Calculated properties

Calculations on monoclinic Ba3P14 in P21/c with r2SCAN yield a calculated smallest direct gap of 2.09 eV.

In the lab, Ca2V2O7 (P-1) shows a band gap of 2.67 eV (powder, UV-visible absorption edge). Calculations on triclinic Ca2V2O7 in P-1 with HSE06 yield a calculated smallest direct gap of 4.71 eV, a calculated density of 3.34 g/cm³ and an energy relative to competing phases of -38 meV atom⁻¹.

With HSE06, we obtain for tetragonal Rb2CdF4 in I4/mmm a calculated smallest direct gap of 7.01 eV.

Calculations on rhombohedral NaBS2 in R-3c with r²SCAN+rVV10 yield a calculated smallest direct gap of 2.76 eV.

Calculations on LiBSe2 in I-42d with HSE06 yield a calculated smallest direct gap of 2.83 eV.

With HSE06, we obtain for monoclinic BiGaSe3 in P21/m a calculated smallest direct gap of 1.08 eV and a calculated band gap with SOC of 0.59 eV.

Calculations on tetragonal RbCaAs in P4/nmm with HSE06 yield a calculated smallest direct gap of 2.32 eV.

With HSE06, we obtain for tetragonal Na4OCl2 in I4/mmm a calculated smallest direct gap of 3.59 eV.